| Compound | Space group | Case | Functional | Result | measured |
|---|---|---|---|---|---|
| RuO2 | Pa-3 | - | DFT (PBE) | density of states N(E) averaged over approximately E_F ± 0.4 eV 0.492 states/eV per atom | - |
| Bi3SbTe6 | Cm | sheet, 2 layers | DFT-LDA | IP 5.16 eV | - |
| Mg3Sn | P63/mmc | (0001) surface, 10.3 Å film | DFT-LDA | work function Φ 3.47 eV | - |
| AlIn5PAs5 | Pm | - | PET-MAD-S 1.6 (machine-learned potential) | longitudinal sound speed in the polycrystalline material 4.303 km/s; shear sound speed (polycrystalline) 2.309 km/s; Θ_D (elastic) 256.1 K | - |
| S2Se2SnTi | Cm | sheet, 1 layer | DFT (PBE) | density of states at the Fermi level 0.189 states/eV per atom | - |
| Ca2SeTe | R-3m | - | PET-OMAD-S (machine-learned potential) | formation energy from the elements -1.84 eV/atom | - |
| yttrium oxytelluride (Y2O2Te) | I4/mmm | (100)-oriented surface, 3.9 Å film | DFT (PBEsol) | theoretical VBM–CBM gap 1.30 eV | - |
| hexagonal lanthanum trichloride(0001) surface | P6_3/m | 10.8 Å film | DFT (PBEsol) | theoretical minimum direct energy gap 3.994 eV | bulk LaCl3 (P63/m): band gap 7.0 eV |
| CSi3(11-20) surface | R3m | 6.6 Å film | DFT (PBEsol) | mean nearest-neighbour distance 1.983 angstrom; slab thickness between the outermost nuclei 6.456 angstrom; shortest interatomic distance 1.828 angstrom | - |
| lithium tetrathiophosphate (Li3PS4) | I-42m | (100)-oriented surface, 8.3 Å film | PBEsol0 | IP 6.88 eV | - |
| α-germanium(II) sulfide | - | sheet, 4 layers | rev-vdW-DF2 | conduction band minimum below the vacuum level 3.81 eV | GeS (Pnma): electron affinity 4.11 eV (photoemission ionisation energy minus band gap) |
| chalcopyrite cadmium germanium diarsenide(110) surface | - | 4.3 Å film | PW91 | IP 5.22 eV | - |